Simulation summary

Calculations on B₆P₅As (Cm) (shear strain of +2.25% between the [001] and [010] directions) with BEEF-vdW yield a computed Eg^dir of 1.511 eV. Calculations on scheelite-type barium molybdate (biaxially strained by +3% in the (001) plane, cell otherwise fixed) with PBEsol yield a computed Eg^dir of 4.018 eV. Experiment gives unstrained BaMoO4 (scheelite, I41/a) an optical gap of 4.47 eV (powder, ball-milled 30 min at 850 rpm, crystallite size 27 nm, UV-Vis absorption). Calculations on Ga2Al4P3Sb3 (P-4m2) (-1.2% biaxial strain in the (001) plane) with HSE12s yield a computed Eg^dir of 1.093 eV and a hole effective mass (harmonic mean over directions) of 0.223 m_0. With HSE06, we obtain for scandium(III) selenide (Sc₂Se₃) (Fddd) a computed Eg^dir of 1.502 eV. Measurements on it find a band gap of 2.13 eV. Calculations on Ir₂Sn₂SeS (Pc) (biaxially strained by +2.4% in the (010) plane, cell otherwise fixed) with LDA yield a computed Eg^dir of 0.659 eV. Calculations on YSc₂Al₂N₅ (I4/mmm) with TASK yield a computed Eg^dir of 0.796 eV. With PBEsol, we obtain for Rb₂KAg₃Sb₂ (R3̄m) (+1% (101̄0) biaxial strain) a computed Eg^dir of 1.359 eV. Calculations on Bi₂TaSbO₈ (P2/c) with HSE06 yield a computed Eg^dir of 3.985 eV. With HSE03, we obtain for KLiCrO₄ (I4̄) (biaxially strained by +2% in the (001) plane, cell otherwise fixed) a computed Eg^dir of 4.372 eV. With HSE06, we obtain for CsNaZnS₂ (C2/c) a computed Eg^dir of 3.538 eV and a hole effective mass (harmonic mean over directions) of 0.878 m_0. Calculations on La₂Y₂O₄I₃Br (I4mm) with DSH yield a computed Eg^dir of 5.548 eV. With rev-vdW-DF2, we obtain for gold monoiodide (AuI) (Cmcm) a computed Eg^dir of 2.230 eV. Calculations on α-tin monoselenide with r2SCAN+rVV10 yield a computed Eg^dir of 1.146 eV. Experimentally, SnSe (Pnma) has a smallest direct gap of 1.07 eV (orthorhombic (GeS-type, Pnma), single crystal, 20 K, photoreflectance). Calculations on SeOCl2 (P21/m) (at 1.5 GPa) with HSE06+D3(BJ) yield a computed Eg^dir of 4.235 eV and an optical transition energy (median) of 7.138 eV. With mTASK, we obtain for NaGaSe₂ (Ibam) a computed Eg^dir of 3.114 eV. Calculations on germanium carbide (GeC) (P6₃/mmc) ([0001] axis strained by -3.6%, remaining dimensions unchanged) with HSEsol yield a computed Eg^dir of 0.892 eV. With HSE06+D3(BJ), we obtain for ZrTiSe6 (P-1) a computed Eg^dir of 0.864 eV. With HSE06+D3(BJ), we obtain for urea phase IV (CH₄N₂O) (at a pressure of 2 GPa) a computed Eg^dir of 7.313 eV and a hole effective mass (harmonic mean over directions) of 3.308 m_0. Calculations on Ge₈H₁₉AlCl₂N₂ (P2₁) with rVV10 yield a computed Eg^dir of 2.716 eV. Calculations on InGaMgO₄ (R3m) with HSE06 yield a computed Eg^dir of 3.873 eV. With HSE06, we obtain for Cu2ZnSiS4 (Pc) (-1% uniaxial strain along [100]) a computed Eg^dir of 3.157 eV. As measured, unstrained Cu2ZnSiS4 (wurtz-stannite, Pmn21) has a smallest direct gap of 3.39 eV (single crystal, E perpendicular to c, extrapolated to 0 K, piezoreflectance). Calculations on 4H-ZnS (P63mc) (+1% biaxial strain in the (11-20) plane, other dimensions held) with DD-PBE0 yield a computed Eg^dir of 3.181 eV and an optical transition energy (median) of 7.364 eV. Measurements on unstrained ZnS (4H, P63mc) find a band gap of 3.85 eV. With HSE06+D3(BJ), we obtain for ZnS₂C₂Se₆F₆ (R3̄) a computed Eg^dir of 0.749 eV. Calculations on ScGa₃C₃ (P6₃/mmc) with r2SCAN+rVV10 yield a computed Eg^dir of 1.832 eV. With HSE06+D3, we obtain for C7H6FN3O4S2 (P1) (+1.2% biaxial strain in the (001) plane) a computed Eg^dir of 4.749 eV. Calculations on ilmenite-type LN with HSE06 yield a computed Eg^dir of 5.618 eV and a hole effective mass (harmonic mean over directions) of 1.676 m_0. In experiments on LiNbO3 (R3c), the smallest direct gap is 4.12 eV (optical absorption). Calculations on KNa₂AsO₄ (I4̄2m) with HSE06 yield a computed Eg^dir of 5.670 eV. With PBEsol, we obtain for bismuth niobate (BiNbO₄) (Cmc2₁) a computed Eg^dir of 2.751 eV. Experiment gives BiNbO4 (P-1) an optical gap of 3.36 eV (at an unstated temperature, by diffuse reflectance, on a polycrystal). Calculations on BaSi₇P₁₀ (P1) with LMBJ yield a computed Eg^dir of 1.303 eV. With RS-DDH, we obtain for nitrogen dioxide (NO₂) (P1̄) (at a pressure of 3 GPa) a computed Eg^dir of 5.916 eV. Calculations on Sn3PtS6Se2 (P3m1) with r2SCAN+rVV10 yield a computed Eg^dir of 1.665 eV. With r2SCAN, we obtain for Sr₂CdBi₂ (Cmc2₁) (keeping the Sr₂MgBi₂ lattice) a computed Eg^dir of 0.387 eV.